crystal	space group	case	method	remark	result	measured
Nb2O5	Pmmn, #59	-	PBEsol	-	volume 14 Å³ per atom	Nb2O5 (C2/c): volume 11.91 Å³/atom (diffraction)
TaNb3C2N2	R-3m	-0.8% biaxial strain in the (0001) plane	PBE	-	electronic density of states near the Fermi level (within about 0.2 eV) 0.417 states/eV per atom; strain-induced change in total energy 2.408 meV atom⁻¹; mean biaxial stress (tension positive) -4.298 GPa	-
AgAuO	Cmme, #67	-	PBEsol	-	conduction-band effective mass 0.43 m_0	-
Cu2ClBr	P3m1	+0.8% biaxial strain in the (0001) plane	GFN1-xTB (tight binding)	-	conduction-band effective mass 0.38 m_0	-
Na3Nb2O9Ta	Amm2, #38	-	HSE06@PBE	-	theoretical minimum direct band gap 4.424 eV	-
C2GeSn5	R3m, #160	-	PET-MAD-S 1.6 (machine-learned potential)	without LO-TO splitting	top zone-centre optical mode 649 1/cm	-
C36 TiCo2	P63/mmc	-	PBEsol	-	length of lattice vector a 4.641 Å; c 15.11 Å; crystal density 7.813 g/cm3; mean nearest-neighbour distance 2.436 Å; min. Ti–1NN distance 2.702 Å; longest Ti–neighbour distance in the first coordination sphere 2.849 Å	a = 4.72, c = 15.37 Å (C36, MgNi2 type)
CSSn2	P6_3/mmc, #194	-	LDA	doubtful: it includes the strain energy of another functional's geometry	ΔEf 0.4 eV per atom	-
B2 RuTi	Pm-3m, #221	external pressure of 6 GPa	r2SCAN	-	electronic density of states near the Fermi level (within about 0.2 eV) 0.227 states/eV per atom; average band velocity magnitude at EF 7.646 10⁵ m/s	-
Ir2NiPt	Pmmm, #47	-	LDA	-	electronic density of states near the Fermi level (within about 0.2 eV) 1.312 states/eV per atom; average band velocity magnitude at EF 2.973 10⁵ m/s	-
CNbSiTa	R3m, #160	-	PBE	-	wavenumber of the lowest-lying optical phonon at the Brillouin zone centre (negative if imaginary) 136.3 1/cm	-
Ti2S3Se	-	sheet	PBE	-	work function 5.6 eV	-
Na2O4SiZn	Pc, #7	+1.2% biaxial strain parallel to (001)	PBE	doubtful	hole effective mass (harmonic mean over directions) 4.956 m_0	-
O4RuV	Cmmm, #65	-	LAK	-	electronic density of states near the Fermi level (within about 0.2 eV) 0.495 states/eV per atom	-
NbO5Ta	Pmm2, #25	+2% biaxial strain parallel to (001)	PBE	-	longest O–neighbour distance in the first coordination sphere 2.099 Å; out-of-plane strain ε⊥ for the (001) orientation -1.291 %	-
PtCu5	Cmmm	+2% uniaxial strain along [001]	PBEsol	-	electronic density of states near the Fermi level (within about 0.2 eV) 0.319 states/eV per atom; strain-induced change in total energy 1.622 meV atom⁻¹; longitudinal stress in uniaxial tension (+) or compression (−) 2.148 GPa	-